DFT results

Within PBEsol, a V3O(010) slab [#12] is found to have a surface energy per unit area of 2.38 J/m².

Within r2SCAN+rVV10, a RbCdCl3(010) slab [#62] is found to have a surface energy per unit area of 0.34 J/m².

Within r2SCAN, TaNiGa [#216] is found to have a formation energy per atom of -0.40 eV per atom.

Within r2SCAN+rVV10, the (110) surface of Dy2NCl3 [Pbcn] is found to have a surface energy per unit area of 0.47 J/m².

Li5Ag4CuSc6In4O20 [#12] was studied in r2SCAN, where its volume per atom equals 12.2 Å³/atom.

La3CuSnSe7 [#173] was studied in an optimally tuned hybrid with spin-orbit coupling, where its calculated electronic band gap equals 2.34 eV.

In2(CN2)3 [R-3c] was studied in HSE06, where its calculated electronic band gap equals 3.38 eV.

Within r2SCAN, Ta2FeAl3 [#194] is found to have a shear modulus of 124 GPa and an E-modulus of 299 GPa.

Within r2SCAN, Tl9BiHTe6 [P1] (no spin) is found to have a ρ of 8.43 g/cm3, a cohesive energy of 2.45 eV per atom and a total density of states (TDOS) at E_F of 0.284 per eV per atom.

Within PBEsol, Ti4GaGe3Sb3Te [#115] is found to have a formation energy per atom of -0.53 eV per atom.

Within r2SCAN+rVV10, Na5In4I9 [I4/mmm] is found to have a volume per atom of 36.8 Å³/atom.

ThCo2CAs [#63] was studied in r2SCAN, where its net spin moment equals 0.00 μB per atom.

SrYAl3O7 [#35] (site: Sr) was studied in an estimate of Ce³⁺'s light (r2SCAN+U ΔSCF and a learned potential's force constants), where its predicted Stokes shift ΔS of the Ce³⁺ activator equals 0.28 eV and its estimated bandwidth of each component of the Ce³⁺ emission doublet at 300 K equals 217 meV.

Within r2SCAN, Ti2BiO [I4/mmm] is found to have a shear modulus of 10 GPa and an E-modulus of 29 GPa.

a LiScHf4Zr15O39(2-11) slab [#1] was studied in r2SCAN (remark: may be polar), where its surface energy per unit area equals 1.49 J/m².

LiBa2WO6 [#225] was studied in r2SCAN, where its bulk elastic modulus equals 89 GPa.

Within r2SCAN, CaGa2O4 [#33] is found to have an ionisation energy of a hydrogen-like donor of 57.0 meV, a donor Bohr radius of 11.2 Å and a static relative permittivity ε_r screening a point charge of 11.4.

Ba2CaH6 [#164] was studied in r2SCAN+rVV10, where its net spin moment equals 0.00 μB per atom.

Within r2SCAN+rVV10, a Cd5Se4S(11-20) slab [#156] is found to have an ionisation energy of 6.08 eV.

AgZn2AlTe4 [#111] was studied in r2SCAN+rVV10, where its calculated smallest direct band-gap energy E_g,dir equals 1.21 eV.

a Rh5Bi8(100) slab [#2] was studied in r2SCAN, where its vacuum work function equals 4.03 eV.

monoclinic CaC2-III was studied in r2SCAN, averaged at 300 K, over all directions, where its direction-averaged hole mass equals 3.86 m0.

a CsCl-type LiPd(310) slab [#221] was studied in r2SCAN, where its surface energy per unit area equals 1.21 J/m².

Within DD-r2SCANH with spin-orbit coupling, LaAlGe3O9 [R-3] is found to have a calculated electronic band gap of 5.11 eV.

ReSi [P213] was studied in r2SCAN, where its bulk elastic modulus equals 266 GPa.

Ac2Al9 [#139] was studied in r2SCAN, where its current spin polarisation (positive for majority spin) equals 0.00 %, its smallest principal value of the plasma frequency tensor equals 1.94 eV, its largest principal plasma frequency equals 4.59 eV, its electron mean free path–resistivity product λρ_0 equals 20.4 10⁻¹⁶ Ω m², its resistivity–mean free path product along the most favorable axis equals 15.2 10⁻¹⁶ Ω m² and its ρ × λ (worst-case axis) equals 64.4 10⁻¹⁶ Ω m².

a Ti4AgGa7Al4(221) slab [#123] was studied in r2SCAN, where its vacuum work function equals 4.42 eV.

Sr2MgTeO6 [C2/m] was studied in r2SCAN+U, scaled to measurement, where its photoluminescence (PL) emission energy of divalent manganese from r2SCAN with a Hubbard U correction equals 2.06 eV.

Within r2SCAN, TlScO2 [#166] is found to have a ρ of 8.01 g/cm3, a formation energy ΔE_cp relative to the most competing phases of 106 meV per atom and a cohesive energy of 5.50 eV per atom.

CdIn2S4 [#74] was studied in r2SCANh, where its calculated smallest direct band-gap energy E_g,dir equals 1.35 eV, its calculated E_g^SOC equals 1.35 eV, its ρ equals 4.84 g/cm3 and its formation energy ΔE_cp relative to the most competing phases equals 53 meV per atom. Measurements on CdIn2S4 (Fd-3m) find a smallest direct gap of 2.5 eV (300 K, reflectivity), a band gap of 2.35 eV (single crystal, room-temperature optical absorption) and a density of 5 g/cm³.

KNaAl2Si2Te2Se6 [#1] was studied in r2SCAN+rVV10, where its bulk elastic modulus equals 19 GPa.

Within a learned potential, on slabs that it relaxed and DFT didn't, NaPdF3 [#62] is found to have a Wulff-averaged surface energy from slabs optimized by a machine learning interatomic potential without DFT relaxation of 0.20 J/m², a surface area share of the dominant form in the equilibrium morphology (slabs relaxed by ML potential, not DFT) of 58 %, an equilibrium crystal shape (ECS) flatness (slabs relaxed by ML potential, not DFT) of 2.61, a Wulff shape elongation (MLIP-relaxed slabs, no DFT relaxation) of 1.21 and an equilibrium morphology sphericity (slabs optimised by ML potential, not by DFT) of 0.74.